First-principles data

Calculations on SnSi5C6 [P3m1, #156] with GFN1-xTB (tight binding) yield a single-crystal elastic constant C13 of 82.39 GPa, a single-crystal elastic constant C33 of 425.4 GPa and a single-crystal elastic constant C44 of 96.85 GPa.
Calculations on NbMoN2 [P-6m2, #187] with PBEsol yield a single-crystal elastic constant C13 of 217.2 GPa, a single-crystal elastic constant C33 of 754.4 GPa and a single-crystal elastic constant C44 of 166.5 GPa.
With r2SCAN, we obtain for MgB2 [P6/mmm] (on the lattice of HoB2) a single-crystal elastic constant C13 of -23.71 GPa, a single-crystal elastic constant C33 of 158.5 GPa, a single-crystal elastic constant C44 of 29.76 GPa, a ν_VRH of 0.109, an aggregate compressional wave velocity V_P of 8.369 km s⁻¹ and a transverse wave speed c_T in a polycrystalline solid of 5.545 km s⁻¹.
Calculations on delta′-niobium mononitride (initial structure: P63/mmc) with PBE yield a single-crystal elastic constant C13 of 160.1 GPa, a single-crystal elastic constant C33 of 628.6 GPa, a single-crystal elastic constant C44 of 193.8 GPa, a ν_VRH of 0.238, an aggregate compressional wave velocity V_P of 8.406 km s⁻¹ and a transverse wave speed c_T in a polycrystalline solid of 4.931 km s⁻¹. In experiments on NbN (hexagonal epsilon-NbN, P63/mmc), the Poisson's ratio is 0.272 (ceramic, 300 K, ultrasonic interferometry), the longitudinal speed of sound is 8.77 km/s (ceramic, 300 K, ultrasonic interferometry) and the transverse speed of sound is 4.91 km/s (ceramic, 300 K, ultrasonic interferometry).
With PBEsol, we obtain for W2CSi [P-6m2, #187] a single-crystal elastic constant C13 of 206.8 GPa, a single-crystal elastic constant C33 of 594.4 GPa, a single-crystal elastic constant C44 of 238.6 GPa, a ν_VRH of 0.252, an aggregate compressional wave velocity V_P of 6.281 km s⁻¹ and a transverse wave speed c_T in a polycrystalline solid of 3.615 km s⁻¹.
With PBEsol, we obtain for ScZnInO4 [R3m, #160] a single-crystal elastic constant C13 of 95.66 GPa, a single-crystal elastic constant C33 of 227.2 GPa, a single-crystal elastic constant C44 of 52.19 GPa, a ν_VRH of 0.346, an aggregate compressional wave velocity V_P of 6.463 km s⁻¹ and a transverse wave speed c_T in a polycrystalline solid of 3.136 km s⁻¹.
Calculations on ordered GaTe0.25Se0.5S0.25 [P3m1, #156] with PBE+D3(BJ) yield a single-crystal elastic constant C13 of 10.63 GPa, a single-crystal elastic constant C33 of 36.98 GPa, a single-crystal elastic constant C44 of 9.96 GPa and a ν_VRH of 0.242.
Calculations on ZnSiN2 [P3m1] with PBE yield a single-crystal elastic constant C13 of 76.57 GPa, a single-crystal elastic constant C33 of 366.5 GPa, a single-crystal elastic constant C44 of 71.72 GPa, a ν_VRH of 0.268, an aggregate compressional wave velocity V_P of 7.838 km s⁻¹ and a transverse wave speed c_T in a polycrystalline solid of 4.412 km s⁻¹.
With optB88-vdW, we obtain for ReSTe [R3m, #160] a single-crystal elastic constant C13 of 33.74 GPa, a single-crystal elastic constant C33 of 61.18 GPa, a single-crystal elastic constant C44 of 16.10 GPa and a ν_VRH of 0.311.
With PBEsol, we obtain for InSn [P6_3/mmc, #194] a single-crystal elastic constant C13 of 41.65 GPa, a single-crystal elastic constant C33 of 65.81 GPa, a single-crystal elastic constant C44 of 14.71 GPa, a ν_VRH of 0.411, an aggregate compressional wave velocity V_P of 2.907 km s⁻¹ and a transverse wave speed c_T in a polycrystalline solid of 1.128 km s⁻¹.
With GFN1-xTB (tight binding), we obtain for PbSi4C5 [I-4] a single-crystal elastic constant C13 of 131.1 GPa, a single-crystal elastic constant C33 of 295.1 GPa, a single-crystal elastic constant C44 of 154.1 GPa, a ν_VRH of 0.236, an aggregate compressional wave velocity V_P of 8.132 km s⁻¹ and a transverse wave speed c_T in a polycrystalline solid of 4.778 km s⁻¹.
Calculations on ordered Hf0.5Ti0.5N [P4/mmm, #123] with r2SCAN yield a single-crystal elastic constant C13 of 119.4 GPa, a single-crystal elastic constant C33 of 632.0 GPa, a single-crystal elastic constant C44 of 149.5 GPa, a ν_VRH of 0.237, an aggregate compressional wave velocity V_P of 7.333 km s⁻¹ and a transverse wave speed c_T in a polycrystalline solid of 4.305 km s⁻¹.
Calculations on ordered Cs0.5Rb0.5Au [P4/mmm, #123] with PBE yield a single-crystal elastic constant C13 of 6.73 GPa, a single-crystal elastic constant C33 of 19.67 GPa and a single-crystal elastic constant C44 of 6.61 GPa.
Calculations on IrCu2 [I4/mmm, #139] with PBEsol yield a single-crystal elastic constant C13 of 193.9 GPa, a single-crystal elastic constant C33 of 231.2 GPa and a single-crystal elastic constant C44 of 119.9 GPa.
Calculations on CdGe2Cl6 [P-3m1, #164] with rVV10 yield a single-crystal elastic constant C13 of 14.15 GPa, a single-crystal elastic constant C33 of 26.46 GPa, a single-crystal elastic constant C44 of 7.31 GPa and a ν_VRH of 0.305.
With LDA, we obtain for In2SeS [R3m] a single-crystal elastic constant C13 of 16.72 GPa, a single-crystal elastic constant C33 of 36.65 GPa and a single-crystal elastic constant C44 of 10.99 GPa.